DFT results

Task: estimate the HSE result for PbCdI3 (P-3m1).
Answer: theoretical band gap 2.5 eV

Q: What does r²SCAN give for SmNi4Sn (F-43m) (remark: 4f levels left out)?
A: The theoretical band gap is 0.0 eV.

Q: What does HSE give for LuAgTe2 (P3m1, #156)?
A: The theoretical band gap is 1.8 eV.

Task: estimate the GW (G0W0 from r2SCAN) result for Ba2PdO3 (Immm, #71).
Answer: theoretical band gap 1.8 eV

Q: What does DD-r2SCANH with spin-orbit coupling give for Cs6Pb2O5 (C2/m, #12)?
A: The theoretical band gap is 3.9 eV.

Q: What does r²SCAN give for Pt2In2Pb (P63/mmc, #194)?
A: The theoretical band gap is 0.0 eV.

Q: What does HSE give for LuSbO4 (P2/c, #13)?
A: The theoretical band gap is 4.4 eV.

Task: estimate the GW (G0W0 from r2SCAN) result for Ca2BiF (P21/c, #14) (start: r²SCAN).
Answer: theoretical band gap 2.0 eV

Q: What does r²SCAN give for MgCoGe (P4/nmm, #129)?
A: The theoretical band gap is 0.0 eV.

Task: estimate the HSE06+D3 result for wurtz-kesterite Cu2ZnGeO4.
Answer: theoretical band gap 1.0 eV

Task: estimate the HSE result for LuSF (R-3m, #166).
Answer: theoretical band gap 3.5 eV

Q: What does HSE give for KNaMg2H6 (Fm-3m, #225)?
A: The theoretical band gap is 3.8 eV.

Q: What does HSE give for Zn2GeS4 (I-42m)?
A: The theoretical band gap is 3.6 eV.

Q: What does r²SCAN give for aluminium antimonate (AlSbO4) (Cmmm, #65)?
A: The theoretical band gap is 2.7 eV.

Q: What does HSE give for TiSiSe (P4/nmm)?
A: The theoretical band gap is 0.0 eV.

Q: What does HSE give for sodium tantalum oxide (NaTaO3) (R-3, #148)?
A: The theoretical band gap is 6.3 eV.
When NaTaO3 (perovskite, Pnma) is measured, the band gap is 4.0 eV (powder, diffuse reflectance).

Task: estimate the GW (G0W0 from r2SCAN) result for perovskite potassium magnesium trifluoride.
Answer: theoretical band gap 12.4 eV

Task: estimate the r2SCAN+rVV10 result for Ni6InTe2 (Cmcm, #63).
Answer: theoretical band gap 0.0 eV

Task: estimate the r2SCAN+rVV10 result for CuTcO4 (Cmcm, #63).
Answer: theoretical band gap 0.5 eV

Task: estimate the HSE result for CsCu2I3 (Cmcm, #63).
Answer: theoretical band gap 3.2 eV

Q: What does r²SCAN give for LaPt6B2 (R-3m, #166)?
A: The theoretical band gap is 0.0 eV.

Q: What does HSE give for BaCuN (Cmcm, #63)?
A: The theoretical band gap is 0.3 eV.

Q: What does r2SCAN+D4 give for hafnium disulphide (HfS2) (P63mc, #186)?
A: The theoretical band gap is 1.5 eV.
Experiment gives HfS2 (phase not stated) a band gap of 2.0 eV (bulk).

Q: What does HSE give for NaBaHO (P4/mmm)?
A: The theoretical band gap is 3.4 eV.